First-principles data

Crystal, Space group, System, measured, Method, Remark, Result
"scandium-doped zinc blende GaN, 58.3 at.% on the cation sublattice", -, "stress-free, Sc28Ga20N48 SQS supercell, one configuration", -, r2SCAN+rVV10, -, lattice constant a 4.709 Å
La-doped polar orthorhombic HfO2 (Pca2₁) with La on 12.5% of cation sites and charge-compensating vacancies on 3.12% of O sites, -, "(111) film, εxx = εyy = 0%, single SQS cell (Hf28La4O62)", -, DFT (LDA), not checked against measurements; the polar phase is strongly distorted, lattice constant a 5.199 Å; lattice constant b 5.046 Å; lattice constant c 5.112 Å
cubic magnesia, Fm-3m, -, a = 4.203 Å (face-centred cubic), DFT-PBEsol, -, lattice constant a 4.211 Å
zinc blende Al0.83Sc0.17N with O on 12.5% of the anion sites and compensating vacancies on 4.17% of the cation sites, -, "stress-free, one quasi-random Al38Sc8N42O6 cell", -, DFT-PBEsol, not checked against measurements, lattice constant a 4.437 Å
Ca-doped polar orthorhombic HfO2 (Pca2₁) with Ca on 3.12% of cation sites and charge-compensating vacancies on 1.56% of O sites, -, "(111) film, εxx = εyy = -2%, single SQS cell (Hf31CaO63)", -, r2SCAN+rVV10, not checked against measurements, lattice constant a 5.190 Å; lattice constant b 4.988 Å; lattice constant c 5.031 Å
tetragonal SrPd2Ge2, I4/mmm, -, "a = 4.42, c = 10.104 Å (ThCr2Si2 type, X-ray powder diffraction)", DFT (r2SCAN), -, lattice constant a 4.403 Å; lattice constant c 10.264 Å
zinc blende AlN with Y on 50% of the cation sites, -, "stress-free, one quasi-random Al24Y24N48 cell", -, DFT-PBEsol, not checked against measurements, lattice constant a 4.789 Å
perovskite SrTiO3 with 1 N and 1 F both substituting for O per 4 formula units, -, "most stable configuration found, fully relaxed, P1 symmetry, pseudocubic a ≤ b ≤ c", -, DFT-PBEsol, not checked against measurements; functionals give different space groups, lattice constant a 3.872 Å; lattice constant b 3.892 Å; lattice constant c 3.973 Å; volume per formula unit 59.87 Å³; mean bond angle at the anions that join octahedra 168.9 degrees
anatase-type TiO2 containing 1 interstitial H and 1 Ti-site In for every 8 formula units, -, "lowest in energy of the configurations sampled, Cm structure relaxed to zero stress, undistorted anatase axes a ≤ b", -, r2SCAN+rVV10, not checked against measurements, lattice constant a 3.778 Å; lattice constant b 3.836 Å; lattice constant c 9.764 Å; volume per formula unit 35.38 Å³; largest deviation of a cell angle from 90° 0.1 degrees
rhombohedral HfNi3, R-3m, -, -, DFT (r2SCAN), -, lattice constant a (hexagonal axes) 5.233 Å; lattice constant c (hexagonal axes) 19.090 Å
"zinc-blende-type AlN alloyed with Mg and Ti at cation fractions of 25% and 25%, respectively", -, "stress-free, Al24Mg12Ti12N48 SQS supercell, one configuration", -, DFT (LDA), not checked against measurements, lattice constant a 4.467 Å
rock-salt lutetium monobismuthide, -, -, a = 6.156 Å (NaCl type), DFT-PBEsol, "without dispersion, so weakly bound layers or chains may lie too far apart", lattice constant a 6.133 Å
tetragonal Ca7Ni4Sn13, P4/m, -, "a = 11.2, c = 4.594 Å (diffraction)", DFT (r2SCAN), -, lattice constant a 11.207 Å; lattice constant c 4.590 Å
zinc blende Al0.67Sc0.33N with La on 16.7% of the cation sites, -, "stress-free, one quasi-random Al24Sc16La8N48 cell", -, DFT (r2SCAN), not checked against measurements, lattice constant a 4.724 Å
"Lu,Ta-codoped polar orthorhombic Hf0.5Zr0.5O2 (Pca2₁) with 3.12% Lu and 3.12% Ta on the cation sites", -, "stress-free, Hf15Zr15LuTaO64 SQS supercell, one configuration", -, DFT (r2SCAN), not checked against measurements, lattice constant a 5.268 Å; lattice constant b 5.052 Å; lattice constant c 5.081 Å
"hexagonal AlN (layered, sheets fixed flat) with an average La cation-site occupancy of 16.7% and the dopants in successively filled adjacent layers perpendicular to c", -, "σ = 0, Al40La8N48 supercell", -, DFT (r2SCAN), not checked against measurements, lattice constant a 3.464 Å; lattice constant c 4.575 Å
La-doped polar orthorhombic HfO2 (Pca2₁) with La on 6.25% of cation sites and charge-compensating vacancies on 1.56% of O sites, -, "(111) film, εxx = εyy = +1%, single SQS cell (Hf30La2O63)", -, DFT (LDA), not checked against measurements, lattice constant a 5.229 Å; lattice constant b 5.024 Å; lattice constant c 5.062 Å
"layered hexagonal phase of Ga0.75Sc0.25N with a boron cation fraction of 2.08%, constrained to stay flat", -, "stress-free, Ga35Sc12BN48 SQS supercell, one configuration", -, r2SCAN+rVV10, not checked against measurements, lattice constant a 3.391 Å; lattice constant c 4.615 Å
tetragonal Pd5SnP, P4/mmm, -, -, DFT (r2SCAN), -, lattice constant a 3.959 Å; lattice constant c 6.967 Å
AlN in the NaCl (B1) structure containing 4.17% lithium and 8.33% titanium on the metal sites, -, "stress-free, Al42Ti4Li2N48 SQS supercell, one configuration", -, DFT-PBEsol, not checked against measurements, lattice constant a 4.070 Å
Mg-doped polar orthorhombic ZrO2 (Pca2₁) with Mg on 3.12% of cation sites and charge-compensating vacancies on 1.56% of O sites, -, "(001) film, εxx = εyy = +2%, single SQS cell (Zr31MgO63)", -, DFT-PBEsol, not checked against measurements, lattice constant a 5.353 Å; lattice constant b 5.150 Å; lattice constant c 5.022 Å
"(Ga, P) co-doped anatase TiO2 (1 Ga_Ti + 1 P_Ti in 16 f.u.)", -, "space group P1, fully optimized lattice, most stable atomic arrangement found, axes referred to ideal anatase with a ≤ b", -, r2SCAN+rVV10, not checked against measurements, lattice constant a 3.724 Å; lattice constant b 3.805 Å; lattice constant c 9.626 Å; volume per formula unit 34.10 Å³; largest deviation of a cell angle from 90° 0.2 degrees
cubic LaIn3, Pm-3m, -, a = 4.732 Å, RPBE, -, lattice constant a 4.855 Å
"layered hexagonal phase of GaN with a scandium cation fraction of 29.2%, constrained to stay flat", -, "stress-free, Ga34Sc14N48 SQS supercell, one configuration", -, DFT-PBEsol, -, lattice constant a 3.435 Å; lattice constant c 4.549 Å
rutile TiO2–SnO2 with (001) superlattice ordering, -, "fully relaxed P-421m cell, repeat of 2 + 2 cation layers, referred to ideal rutile axes, a no longer than b", -, DFT (LDA), not checked against measurements, lattice constant a 4.632 Å; lattice constant b 4.632 Å; lattice constant c 3.074 Å; volume per formula unit 32.98 Å³
BaNiO3-type barium titanium selenide, -, -, "a = 7.054, c = 6.033 Å (2H-BaNiO3 type)", DFT (r2SCAN), "without dispersion, so weakly bound layers or chains may lie too far apart", lattice constant a 7.088 Å; lattice constant c 6.040 Å
Lu5Si3, P63/mcm, -, "a = 8.21, c = 6.14 Å (Mn5Si3 type)", DFT (r2SCAN), -, lattice constant a 8.185 Å; lattice constant c 6.131 Å
CoSi2, Fm-3m, "fluorite-type structure, under a constant hydrostatic pressure of 8 GPa", "CoSi2 (fluorite, Fm-3m) at ambient pressure: a = 5.36 Å (298 K)", DFT (r2SCAN), -, lattice constant a 5.247 Å
Sc-substituted wurtzite AlN (16.7% of all cation sites) with neighboring c-plane cation layers filled one by one, -, "σ = 0, Al40Sc8N48 supercell", -, r2SCAN+rVV10, -, lattice constant a 3.168 Å; lattice constant c 5.057 Å
rock salt Al0.75Sc0.25N with Mg on 6.25% of the cation sites and compensating vacancies on 2.08% of the N sites, -, "stress-free, one quasi-random Al33Sc12Mg3N47 cell", -, DFT (LDA), not checked against measurements, lattice constant a 4.157 Å
"(La, Li) co-doped rutile TiO2 (2 Ti-site La and 2 interstitial Li in 8 f.u.)", -, "lowest arrangement found, stress-free, space group Ima2, the ideal rutile cell's axes a ≤ b", -, r2SCAN+rVV10, not checked against measurements, lattice constant a 4.869 Å; lattice constant b 4.869 Å; lattice constant c 3.325 Å; volume per formula unit 38.98 Å³; largest deviation of a cell angle from 90° 8.4 degrees
orthorhombic NiSi2P3, Imm2, b > c > a, "a = 3.505, b = 11.071, c = 5.307 Å (X-ray diffraction, on the paper's own axes)", DFT (r2SCAN), -, lattice constant a 3.515 Å; lattice constant b 11.080 Å; lattice constant c 5.283 Å